- Li4PuO4 [C2/m]: DFT-r2SCAN volume 11.7 Å³ per atom
- cubic FeRhIrGa [F-43m, cubic]: r2SCAN+SOC orbital moments (spins along a, Fe) 0.063 μB, orbital moments (spins along a, Rh) 0.012 μB, orbital moments (spins along a, Ir) 0.062 μB
- cubic HfNH [F-43m, cubic]: DFT-r2SCAN energy above hull 0.0 meV/atom, cohesive energy 5.83 eV/atom, density 10.56 g/cm³, formation energy with spin-orbit coupling -1.328 eV/atom
- orthorhombic IrPd [Pmmn, orthorhombic]: DFT-r2SCAN elastic constant (C11) 464 GPa, elastic constant (C12) 232 GPa, elastic constant (C13) 150 GPa, elastic constant (C22) 403 GPa, elastic constant (C23) 195 GPa, elastic constant (C33) 393 GPa
- rhombohedral Na2TlCeI6 [R3, rhombohedral]: r2SCAN+U mean Bader basin volume (Na) 10.6 Å³, mean Bader basin volume (Tl) 34.6 Å³, mean Bader basin volume (Ce) 22.8 Å³, mean Bader basin volume (I) 57.0 Å³
- BiCdSe2Cl [C2/m]: DFT-HSE06 computed band gap 1.99 eV
- triclinic Ti2O(PO4)2·2H2O [P-1, triclinic]: DFT-r2SCAN elastic constant (C45) -6.0 GPa, elastic constant (C46) -3.9 GPa, elastic constant (C56) -8.1 GPa
- monoclinic CaAlPaO5 [C2/c, monoclinic]: DFT-r2SCAN electron mass (along c) 13 m_e
- orthorhombic TbPS [Pnma, orthorhombic]: DFT-r2SCAN mean electron effective mass 0.33 electron masses
- KCdCo2Br8 [P1]: r2SCAN+U+rVV10 net magnetic moment 0.50 μB per atom
- cubic TiMo3N4 [Pm-3m, cubic]: DFT-r2SCAN density 8.07 g/cm³
- cubic Dy4FeGa12 [Im-3m, cubic]: DFT-r2SCAN volume 18.2 Å³ per atom [expt.: volume = 18.29 Å³/atom (298 K, diffraction)]